Simulation summary

Compound & Space group & Case & measured & Theory & Remark & Result \\
\hline
Pb$_{3}$ZnSSe$_{3}$ & Cm & fixed Pb$_{3}$CdSSe$_{3}$ cell & - & HISS & - & calculated bandgap 1.30 eV \\
Sc2PdCu & Fm-3m & - & - & hybrid DFT (HSE06) & - & E$_{f}$ -0.67 eV/atom \\
FrLiHgS$_{2}$ & I$\bar{4}$m2 & fixed FrLiHgSe$_{2}$ cell & - & DFT (r2SCAN) & - & E$_{onset}$ (α = 10 μm⁻¹) 2.359 eV; R(589 nm) 20.14 %; index of refraction n for 589 nm light 2.589; Im(ñ) at 589 nm 0.296; index of refraction n for 193 nm light 2.088; Im(ñ) at 193 nm 1.294 \\
S & C2/c & biaxially strained by -1.5% in the (100) plane & - & HSE06+D3 & - & m$_{e}$* 0.94 m_0 \\
Ba$_{3}$Sr$_{2}$CdO$_{6}$ & C2 & - & - & hybrid DFT (HSE06) & - & E$_{f}$ -2.37 eV/atom \\
Ca$_{2}$SiSe$_{4}$ & Cmmm & - & - & GW (G0W0 from r²SCAN) & - & E$_{onset}$ (α = 10 μm⁻¹) 3.380 eV; R(589 nm) 19.09 %; index of refraction n for 589 nm light 2.546; Im(ñ) at 589 nm 0.119; index of refraction n for 193 nm light 3.112; Im(ñ) at 193 nm 1.704 \\
BaPbCu$_{2}$Se$_{2}$F$_{2}$ & P4mm & - & - & SevenNet-l3i5 (machine-learned potential) & - & E$_{f}$ -1.54 eV/atom \\
KMnVF6 & P312 & - & - & hybrid DFT (HSE06) & - & calculated bandgap 3.54 eV \\
VAu$_{3}$ & Pm$\bar{3}$m & fixed VRh$_{3}$ cell & - & DFT (r2SCAN) & - & average nearest-neighbor distance ⟨d$_{NN}$⟩ 2.668 angstrom; average nearest-neighbor distance at the 12-coordinate Au site 2.668 angstrom \\
Zr$_{5}$B$_{4}$ & R$\bar{3}$m & - & - & DFT (LDA) & doubtful: it includes the strain energy of another functional's geometry & E$_{f}$ -0.41 eV/atom \\
Hf$_{4}$Ti$_{2}$SiGe$_{3}$ & Amm2 & -2.4% [100] uniaxial strain & - & hybrid DFT (HSE06) & - & N(E) within ~0.2 eV of E$_{F}$ 0.537 states/eV per atom; E$_{strained}$ − E$_{unstrained}$ 6.278 meV per atom; longitudinal stress in uniaxial tension (+) or compression (−) -4.811 GPa \\
HgInPTe & R3m & - & - & DFT-PBEsol & - & mean atomic volume 29.6 Å³ per atom \\
cubic Si$_{3}$N$_{4}$ & - & - & Si3N4 (P63/m): volume = 10.39 Å³/atom (150 K, diffraction) & DFT-PBEsol & - & mean atomic volume 8.3 Å³ per atom \\
Mg$_{3}$Zn$_{3}$S$_{2}$Se$_{4}$ & P3m1 & - & - & hybrid DFT (HSE06) & - & mean atomic volume 23.5 Å³ per atom \\
Y2NiZn3 & Pmm2 & - & - & MACE-MPA-0 (machine-learned potential) & without LO-TO splitting & top zone-centre optical mode 181 1/cm \\
MgY2 & I4/mmm & +2.25% biaxial strain in the (100) plane, other dimensions held & - & PET-OMat-S (machine-learned potential) & - & E$_{strained}$ − E$_{unstrained}$ 7.116 meV per atom; direction-averaged in-plane stress σ$_{ip}$ (positive for tension) 1.652 GPa \\